PBEsol predicts that ZrTiPd2Sn2 [P-4m2] (at 6 GPa) has a cell length a of 4.340 angstrom, a cell length c of 6.140 angstrom, a ρ of 8.462 g/cm³, a mean distance to the closest neighbouring atom of 2.649 angstrom, a minimum distance from Zr to its nearest neighbors of 2.685 angstrom and a maximum first-shell bond length around zirconium of 2.685 angstrom.

PBE predicts that V4AlS8 [F-43m] has a cell length a of 9.714 angstrom, a ρ of 3.530 g/cm³, a mean distance to the closest neighbouring atom of 2.292 angstrom, a minimum distance from S to its nearest neighbors of 2.276 angstrom and a maximum first-shell bond length around sulfur of 2.544 angstrom. In the lab, it shows a = 9.656 Å (X-ray powder diffraction).

PBEsol predicts that ordered Ge₀.₁Si₀.₉ [Cm, no. 8] (-2% uniaxial strain along [010]) has a cell length a of 12.82 angstrom, a lattice parameter b of 3.786 angstrom, a cell length c of 9.475 angstrom, a ρ of 2.693 g/cm³, a mean distance to the closest neighbouring atom of 2.345 angstrom and a minimum distance from Ge to its nearest neighbors of 2.371 angstrom.

PBE predicts that PtCoO₂ delafossite has a cell length a of 2.853 angstrom, a cell length c of 17.91 angstrom, a ρ of 11.29 g/cm³, a mean distance to the closest neighbouring atom of 1.938 angstrom, a minimum distance from Co to its nearest neighbors of 1.914 angstrom and a maximum first-shell bond length around cobalt of 1.914 angstrom. In the lab, PtCoO2 (R-3m) shows a = 2.82, c = 17.8 Å (delafossite).

PBE gives the tantalum nitride Ta₅N₆ [P6₃/mcm, no. 193] a cell length a of 5.218 angstrom, a cell length c of 10.45 angstrom, a ρ of 13.33 g/cm³, a mean distance to the closest neighbouring atom of 2.155 angstrom, a minimum distance from N to its nearest neighbors of 2.142 angstrom and a maximum first-shell bond length around nitrogen of 2.206 angstrom. Experimentally, it has a = 5.213, c = 10.426 Å (hexagonal).

PBE+D3(BJ) gives the hafnium zirconium tin sulfide HfZrSnS₆ [P3m1, no. 156] a cell length a of 3.632 angstrom, a cell length c of 17.28 angstrom, a ρ of 4.886 g/cm³ and a mean distance to the closest neighbouring atom of 2.557 angstrom.

PBE predicts that Mg2SnSiN4 [I-4] (-1.6% uniaxial strain along [001]) has a cell length a of 4.772 angstrom, a cell length c of 8.746 angstrom, a ρ of 4.193 g/cm³, a mean distance to the closest neighbouring atom of 1.896 angstrom, a minimum distance from Mg to its nearest neighbors of 2.088 angstrom and a maximum first-shell bond length around magnesium of 2.137 angstrom.

PBEsol gives In₂Al₃NP₄ [Cm, no. 8] (-1% biaxial strain in the (010) plane) a cell length a of 12.77 angstrom, a lattice parameter b of 3.815 angstrom, a cell length c of 9.361 angstrom, a ρ of 3.804 g/cm³, a mean distance to the closest neighbouring atom of 2.253 angstrom and a minimum distance from N to its nearest neighbors of 2.061 angstrom.

PBEsol predicts that the strontium ruthenium iron oxide Sr₂RuFeO₆ [P4/mmm, no. 123] (+1.5% uniaxial strain along [110]) has a cell length a of 5.543 angstrom, a cell length c of 3.783 angstrom, a ρ of 6.118 g/cm³, a mean distance to the closest neighbouring atom of 2.078 angstrom, a minimum distance from Sr to its nearest neighbors of 2.710 angstrom and a maximum first-shell bond length around strontium of 2.771 angstrom.

PBEsol gives ordered Si₀.₅Ge₀.₅ [R3̄m, no. 166] a cell length a of 3.920 angstrom, a cell length c of 19.18 angstrom, a ρ of 3.932 g/cm³, a mean distance to the closest neighbouring atom of 2.372 angstrom, a minimum distance from Si to its nearest neighbors of 2.346 angstrom and a maximum first-shell bond length around silicon of 2.399 angstrom.

PBE predicts that the indium aluminum arsenide InAl₂As₃ [P3m1, no. 156] has a cell length a of 4.155 angstrom, a cell length c of 10.20 angstrom, a ρ of 4.287 g/cm³ and a mean distance to the closest neighbouring atom of 2.507 angstrom.

PBE predicts that intermetallic CoNi₂Fe [P4/mmm, no. 123] has a cell length a of 3.507 angstrom, a cell length c of 3.608 angstrom, a ρ of 8.686 g/cm³ and a mean distance to the closest neighbouring atom of 2.480 angstrom.

PBEsol predicts that the indium gallium aluminum phosphide In₂Ga₃AlP₆ [Cm, no. 8] (-0.8% biaxial strain in the (100) plane) has a cell length a of 20.60 angstrom, a lattice parameter b of 3.906 angstrom, a cell length c of 6.441 angstrom, a ρ of 4.175 g/cm³, a mean distance to the closest neighbouring atom of 2.374 angstrom and a minimum distance from P to its nearest neighbors of 2.317 angstrom.

PBEsol gives intermetallic KYCu₁₀ [P6/mmm, no. 191] a cell length a of 5.048 angstrom, a cell length c of 8.005 angstrom, a ρ of 7.177 g/cm³ and a mean distance to the closest neighbouring atom of 2.539 angstrom.

rev-vdW-DF2 gives ordered GeS₀.₁₂₅Se₀.₈₇₅ [Pm, no. 6] a cell length a of 8.745 angstrom, a lattice parameter b of 3.866 angstrom, a cell length c of 10.95 angstrom, a ρ of 5.229 g/cm³, a mean distance to the closest neighbouring atom of 2.566 angstrom and a ∠(a, c) of the conventional cell of 90.17 degrees.

PBEsol predicts that intermetallic TiTaW₂Mo₄ [R3̄m, no. 166] (+1% biaxial strain in the (0001) plane) has a cell length a of 4.498 angstrom, a cell length c of 21.61 angstrom, a ρ of 12.89 g/cm³, a mean distance to the closest neighbouring atom of 2.687 angstrom, a minimum distance from Ta to its nearest neighbors of 2.710 angstrom and a maximum first-shell bond length around tantalum of 2.751 angstrom.

PBEsol predicts that ordered MgSe₀.₇₅Te₀.₂₅ [Cm, no. 8] has a cell length a of 15.73 angstrom, a lattice parameter b of 4.308 angstrom, a cell length c of 7.443 angstrom, a ρ of 3.445 g/cm³, a mean distance to the closest neighbouring atom of 2.597 angstrom and a ∠(a, c) of the conventional cell of 118.1 degrees.

PBEsol predicts that Al3GaAs4 [P-43m] (-1.5% biaxial strain in the (111) plane) has a cell length a of 5.636 angstrom, a ρ of 4.179 g/cm³, a mean distance to the closest neighbouring atom of 2.436 angstrom, a minimum distance from Ga to its nearest neighbors of 2.437 angstrom, a maximum first-shell bond length around gallium of 2.456 angstrom and an ε_zz (z normal to the (111) plane) of 0.806 %.

PBE predicts that cubic perovskite CsCaF₃ [Pm3̄m, no. 221] has a cell length a of 4.583 angstrom, a ρ of 3.966 g/cm³, a mean distance to the closest neighbouring atom of 2.482 angstrom, a minimum distance from F to its nearest neighbors of 2.292 angstrom and a maximum first-shell bond length around fluorine of 2.292 angstrom. Experiment gives it a = 4.522 Å (perovskite, cubic or pseudocubic perovskite cell).

r2SCAN predicts that ordered HgS₀.₂₅Se₀.₂₅Te₀.₅ [P3m1, no. 156] (+2.4% uniaxial strain along [0001]) has a cell length a of 4.438 angstrom, a cell length c of 30.00 angstrom, a ρ of 7.585 g/cm³, a mean distance to the closest neighbouring atom of 2.713 angstrom, a minimum distance from Se to its nearest neighbors of 2.703 angstrom and a maximum first-shell bond length around selenium of 2.724 angstrom.

PBEsol predicts that the barium yttrium niobium oxide Ba₂YNbO₆ [Fm3̄m, no. 225] (+2% biaxial strain in the (111) plane) has a cell length a of 8.473 angstrom, a ρ of 6.037 g/cm³, a mean distance to the closest neighbouring atom of 2.206 angstrom, a minimum distance from Ba to its nearest neighbors of 2.915 angstrom, a maximum first-shell bond length around barium of 3.034 angstrom and an ε_zz (z normal to the (111) plane) of -1.650 %. Experimentally, unstrained Ba2YNbO6 (Fm-3m) has a = 8.434 Å (295 K, powder XRD). Experimentally, unstrained Ba2YNbO6 (Fm-3m) has a density of 6.11 g/cm³.

LDA predicts that InS [I4/mcm] (-2.25% uniaxial strain along [110]) has a cell length a of 7.527 angstrom, a cell length c of 6.501 angstrom, a ρ of 5.301 g/cm³, a mean distance to the closest neighbouring atom of 2.654 angstrom, a minimum distance from S to its nearest neighbors of 2.473 angstrom and a maximum first-shell bond length around sulfur of 2.478 angstrom. Measurements on unstrained InS (orthorhombic, Pnnm) find a density of 5.2 g/cm³ (298 K).

PBE predicts that In2AlN3 [Cmc21] (at 5 GPa) has a cell length a of 3.364 angstrom, a lattice parameter b of 17.73 angstrom, a cell length c of 5.452 angstrom, a ρ of 6.102 g/cm³, a mean distance to the closest neighbouring atom of 2.018 angstrom and a minimum distance from In to its nearest neighbors of 2.121 angstrom.

PBEsol predicts that the sodium lanthanum titanium oxide NaLaTi₂O₆ [I4̄2m, no. 121] (+1.2% biaxial strain in the (001) plane) has a cell length a of 5.470 angstrom, a cell length c of 7.734 angstrom, a ρ of 5.075 g/cm³, a mean distance to the closest neighbouring atom of 2.060 angstrom, a minimum distance from La to its nearest neighbors of 2.473 angstrom and a maximum first-shell bond length around lanthanum of 2.735 angstrom.

PBEsol gives the cobalt nickel silicide Co₃Ni₂Si₁₀ [Immm, no. 71] (-1.5% biaxial strain in the (001) plane) a cell length a of 3.707 angstrom, a lattice parameter b of 5.253 angstrom, a cell length c of 19.06 angstrom, a ρ of 5.146 g/cm³, a mean distance to the closest neighbouring atom of 2.280 angstrom and a minimum distance from Co to its nearest neighbors of 2.270 angstrom.

PBEsol gives Sn₃SeTe₂ [P3̄m1, no. 164] (-1.2% biaxial strain in the (0001) plane) a cell length a of 4.312 angstrom, a cell length c of 10.82 angstrom, a ρ of 6.576 g/cm³, a mean distance to the closest neighbouring atom of 3.052 angstrom, a minimum distance from Te to its nearest neighbors of 3.120 angstrom and a maximum first-shell bond length around tellurium of 3.124 angstrom.

PBE gives intermetallic MnFePt₆ [P4/mmm, no. 123] (+3% biaxial strain in the (001) plane) a cell length a of 4.033 angstrom, a cell length c of 7.573 angstrom, a ρ of 17.27 g/cm³, a mean distance to the closest neighbouring atom of 2.757 angstrom, a minimum distance from Pt to its nearest neighbors of 2.748 angstrom and a maximum first-shell bond length around platinum of 2.852 angstrom.

PBE+U gives the cobalt titanium oxide CoTiO₃ [R3̄, no. 148] a cell length a of 5.104 angstrom and a cell length c of 14.02 angstrom. As measured, CoTiO3 (R-3) has a = 5.052, c = 13.939 Å (diffraction).

LDA gives intermetallic HfCo₂ [Fd3̄m, no. 227] (at 6 GPa) a cell length a of 6.644 angstrom, a ρ of 13.43 g/cm³, a mean distance to the closest neighbouring atom of 2.484 angstrom, a minimum distance from Hf to its nearest neighbors of 2.754 angstrom, a maximum first-shell bond length around hafnium of 2.877 angstrom and a (V − V_0)/V_0 of -2.379 %. When HfCo2 (C15 Cu2Mg type, Fd-3m) at ambient pressure is measured, a = 6.918 Å.

r2SCAN gives wurtzite HgS a cell length a of 4.201 angstrom, a cell length c of 6.855 angstrom, a ρ of 7.374 g/cm³ and a mean distance to the closest neighbouring atom of 2.569 angstrom. Measurements on HgS (alpha, P3121) find a density of 8.1 g/cm³ (298 K).

PBEsol predicts that the cerium silver silicide CeAg₂Si₂ [I4/mmm, no. 139] has a cell length a of 4.174 angstrom, a cell length c of 10.54 angstrom, a ρ of 7.450 g/cm³ and a mean distance to the closest neighbouring atom of 2.579 angstrom. Experiment gives it a = 4.247, c = 10.64 Å (diffraction).

PBEsol predicts that ordered W₀.₅Mo₀.₅ [Cmme, no. 67] (at 3 GPa) has a cell length a of 3.131 angstrom, a lattice parameter b of 4.433 angstrom, a cell length c of 8.871 angstrom, a ρ of 15.09 g/cm³, a mean distance to the closest neighbouring atom of 2.708 angstrom and a minimum distance from W to its nearest neighbors of 2.714 angstrom.